Calculations on CoF3 (space group C2/c) with r2SCAN+U fit to orders yield a magnon bandwidth from energy mapping of 69 meV, a paramagnetic Curie temperature θp by total-energy mapping of magnetic orders of -563 K, a magnon velocity from energy mapping of 22.7 km/s and a T_N^MF (total-energy mapping) of 525 K.
Calculations on cubic F6Fe2He (space group Fm-3m) with r2SCAN+U fit to orders yield a magnon bandwidth from energy mapping of 67 meV, a paramagnetic Curie temperature θp by total-energy mapping of magnetic orders of -712 K and a magnon velocity from energy mapping of 22.4 km/s.
In experiments on FeF2 (P42/mnm), the highest magnon energy is 9.79 meV (by inelastic neutron scattering) and the Curie-Weiss temperature is -117 K (rutile, Curie-Weiss fit above about 100 K). With r2SCAN+U fit to orders, we obtain for rutile FeF2 (space group P42/mnm) a magnon bandwidth from energy mapping of 11 meV, a paramagnetic Curie temperature θp by total-energy mapping of magnetic orders of -73 K, a magnon velocity from energy mapping of 3.3 km/s and a T_N^MF (total-energy mapping) of 76 K.
Calculations on tetragonal Cl4MnPb (space group I41/a) with r2SCAN+U fit to orders yield a magnon bandwidth from energy mapping of 1 meV, a paramagnetic Curie temperature θp by total-energy mapping of magnetic orders of -13 K, a magnon velocity from energy mapping of 0.5 km/s and a T_N^MF (total-energy mapping) of 7 K.
In the lab, CoF2 (rutile, P42/mnm) shows a Curie-Weiss temperature of -50 K (Curie-Weiss fit above about 50 K). Calculations on fluorite-type cobaltous fluoride with r2SCAN+U fit to orders yield a magnon bandwidth from energy mapping of 4 meV, a paramagnetic Curie temperature θp by total-energy mapping of magnetic orders of -62 K and a T_N^MF (total-energy mapping) of 17 K.
When VO2 (rutile, P42/mnm) is measured, the Curie-Weiss temperature is -720 K (magnetic susceptibility). Calculations on paramontroseite vanadium(IV) oxide (space group Pnma) with r2SCAN+U fit to orders yield a magnon bandwidth from energy mapping of 104 meV, a paramagnetic Curie temperature θp by total-energy mapping of magnetic orders of 134 K and a spin-wave stiffness D from energy mapping of 117 meV Å².
Calculations on Cr2TaO6 (space group P21) with r2SCAN+U+rVV10 fit to orders yield a magnon bandwidth from energy mapping of 247 meV, a paramagnetic Curie temperature θp by total-energy mapping of magnetic orders of 715 K and a spin-wave stiffness D from energy mapping of 149 meV Å².
In experiments on FeF3 (R-3c), the Curie-Weiss temperature is -610 K (rhombohedral, single crystal). Calculations on rhombohedral FeF3 (space group R-3c) with r2SCAN+U fit to orders yield a magnon bandwidth from energy mapping of 55 meV, a paramagnetic Curie temperature θp by total-energy mapping of magnetic orders of -566 K, a magnon velocity from energy mapping of 18.3 km/s and a T_N^MF (total-energy mapping) of 531 K.
Experiment gives RbNiF3 (6H, P63/mmc) a Curie-Weiss temperature of -300 K (Curie-Weiss susceptibility fit). Calculations on cubic rubidium nickel trifluoride with r2SCAN+U fit to orders yield a magnon bandwidth from energy mapping of 61 meV, a paramagnetic Curie temperature θp by total-energy mapping of magnetic orders of -254 K, a magnon velocity from energy mapping of 21.7 km/s and a T_N^MF (total-energy mapping) of 236 K.
With r2SCAN+U fit to orders, we obtain for monoclinic BiCo2F9 (space group C2) a magnon bandwidth from energy mapping of 34 meV, a paramagnetic Curie temperature θp by total-energy mapping of magnetic orders of -259 K, a magnon velocity from energy mapping of 11.1 km/s and a T_N^MF (total-energy mapping) of 259 K.
With r2SCAN+U fit to orders, we obtain for orthorhombic Cr5F12 (space group C222) (transition: Curie) a magnon bandwidth from energy mapping of 143 meV.
Calculations on orthorhombic BaFe2O4 (barium monoferrite) (space group Ama2) with r2SCAN+U fit to orders yield a magnon bandwidth from energy mapping of 135 meV, a paramagnetic Curie temperature θp by total-energy mapping of magnetic orders of -1331 K, a magnon velocity from energy mapping of 41.6 km/s and a T_N^MF (total-energy mapping) of 1310 K.
Calculations on monoclinic CoF6Fe (space group C2/m) with r2SCAN+U fit to orders yield a magnon bandwidth from energy mapping of 85 meV, a paramagnetic Curie temperature θp by total-energy mapping of magnetic orders of -660 K, a magnon velocity from energy mapping of 24.9 km/s and a T_N^MF (total-energy mapping) of 636 K.